Calculated properties

Calculations on RbLiCoO2 (space group No. 66) with PBE+U yield a volume of 14.2 Å³/atom.

Calculations on W3GeSi5 (space group Cm) (-3% biaxial strain in the (010) plane, other dimensions held) with PET-OMat-S (machine-learned potential) yield an energy relative to the unstrained cell of 47.18 meV/atom and a mean in-plane stress, positive in tension of -19.78 GPa.

With DFT (LDA), we obtain for Ru2PtPd2Ni3 (space group Pmm2) (remark: doubtful: it includes the strain energy of another functional's geometry) an energy of formation of 0.18 eV/atom.

With vdW-DF-cx, we obtain for Sn5O6 (space group P21/c) (+3.6% uniaxial strain along [001]) a mean electron mass of 0.64 m_e.

Calculations on Ba2NaRuO6 (space group No. 225) with DFT (PBE) yield a volume of 14.4 Å³/atom.

Calculations on W2Co2CS (space group No. 31) (+2% uniaxial strain along [010]) with PW91 yield a density of states within about 0.4 eV of the Fermi level of 0.598 states/eV per atom.

With optB88-vdW, we obtain for Al2TeSe (space group R3m) an elastic constant C33 of 44.10 GPa and an elastic constant C44 of 13.80 GPa.

With DFT (PBEsol), we obtain for ZnCdGa4O8 (space group No. 216) (remark: doubtful) a hole mass (harmonic mean over directions) of 1.892 m_e.

With DFT (PBEsol), we obtain for TaNbC2 (space group No. 123) (+1.5% uniaxial strain along [110], other dimensions held) a lowest optical phonon at the zone centre (negative if imaginary) of 173.3 cm⁻¹.

Calculations on Ir2Pt2GeSi3 (space group No. 6) (+2% uniaxial strain along [100]) with DFT (r2SCAN) yield a lattice constant a of 5.591 Å, a lattice constant b of 3.565 Å, a lattice constant c of 6.076 Å, a density of 12.77 g/cm³, a mean distance to the nearest neighbour of 2.415 Å and a shortest distance from Ir to its first shell of neighbours of 2.389 Å.

Calculations on KAgO (space group No. 216) with DFT (PBE) (remark: without LO-TO splitting) yield a top optical phonon of 226 cm-1.

Experiment gives Hf (P63/mmc) a density of 13.31 g/cm³ (hexagonal, 298 K) and a = 3.2, c = 5.06 Å (hexagonal). With DFT (r2SCAN), we obtain for hcp Hf a density of 13.33 g/cm³, a lattice constant a of 3.195 Å and a lattice constant c of 5.031 Å.

Experimentally, SiC (R3m) has a volume of 10.34 Å³/atom (diffraction). Calculations on SiC (space group P-6m2) (started as WC type) with GFN1-xTB (tight binding) yield a volume of 9.8 Å³/atom.

Calculations on AlMoN2 (space group P-3m1) with DFT (r2SCAN) yield a density of 6.822 g/cm³, a mean distance to the nearest neighbour of 2.055 Å, a lattice constant a of 2.833 Å, a lattice constant c of 5.286 Å and a mean distance from the Al site to its 6 nearest neighbours of 2.004 Å.

With DFT (LDA), we obtain for Mo4SSeTe6 (space group P3m1) a volume of 22.2 Å³/atom.

With DFT (PBE), we obtain for TaNbS5 (space group No. 74) (at 2 GPa) (remark: doubtful: the average over energy may be far from the value at the Fermi level itself, and can even change the other way) a density of states within about 0.4 eV of the Fermi level of 0.419 states/eV per atom.

Calculations on a two-dimensional crystal of FeCl2 with WC yield a net moment of 1.33 μB/atom.

Calculations on L12 TaIr3 (space group No. 221) with DFT (r2SCAN) (remark: without LO-TO splitting) yield a top optical phonon of 179 cm-1.

Calculations on AuAgO (space group No. 216) with AM05 yield a density of states within about 0.2 eV of the Fermi level of 0.995 states/eV per atom and a mean Fermi velocity of 1.412 10⁵ m/s.

Calculations on Ag2Cu3NiSn2 (space group No. 6) with DFT (PBE) yield a density of states within about 0.2 eV of the Fermi level of 0.347 states/eV per atom.

Measurements on Cu2Se (α, Fm-3m) find a Debye temperature of 235 K. Calculations on Cu2Se (space group No. 224) with PBE+U yield a Poisson's ratio (Hill average) of 0.476, a longitudinal speed of sound in a polycrystal of 3.156 km/s, a transverse speed of sound in a polycrystal of 0.678 km/s and an elastic Debye temperature of 79.75 K.

As measured, unstrained YTaO4 (C2/c) has a highest zone-centre phonon of 825 cm⁻¹ (powder, Raman at room temperature). With SevenNet-0 (machine-learned potential), we obtain for YTaO4 (space group No. 115) (on the lattice of InTaO4) (remark: without LO-TO splitting) a top optical phonon of 672 cm-1.

Calculations on YNiBi (space group No. 216) (on the lattice of YPdBi) with DFT (PBEsol) yield a largest spin moment on one atom of 0.000 μB.

With PBE0@PBE, we obtain for BaCaYAsO6 (space group No. 216) a theoretical smallest direct gap of 5.933 eV.

With DFT (PBE), we obtain for rhombohedral GeTe (+1.5% biaxial strain in the (0001) plane) a lowest optical phonon at the zone centre (negative if imaginary) of 75.16 cm⁻¹.

With MACE-MPA-0 (machine-learned potential), we obtain for HfNbTi2Si4 (space group No. 47) (+0.75% biaxial strain in the (100) plane) a volume of 15.8 Å³/atom.

With DFT (PBE), we obtain for HfSiO4 (space group No. 12) a theoretical smallest direct gap of 4.908 eV.

With DFT (r2SCAN), we obtain for Na6CoSi2O8 (space group No. 2) a largest spin moment on one atom of 2.620 μB.

Calculations on NbWMo2Se8 (space group P3m1) (-2% biaxial strain in the (0001) plane) with rev-vdW-DF2 yield a density of states within about 0.4 eV of the Fermi level of 0.241 states/eV per atom.

With DFT (r2SCAN), we obtain for Re3B (space group Cmcm) (-0.5% biaxial strain in the (001) plane) a longest distance from B to its first shell of neighbours of 2.237 Å and a strain normal to the (001) plane of 0.542 %.

With DFT (r2SCAN), we obtain for PbSiGe2 (space group No. 156) (+1.6% biaxial strain in the (0001) plane, other dimensions held) a theoretical band gap of 0.00 eV.

With DFT (PBE), we obtain for Al4NP2As (space group R3m) a density of 2.866 g/cm³, a mean distance to the nearest neighbour of 2.221 Å, a lattice constant a of 3.747 Å, a lattice constant c of 36.98 Å and a mean distance from the Al site to its first shell of neighbours of 2.298 Å.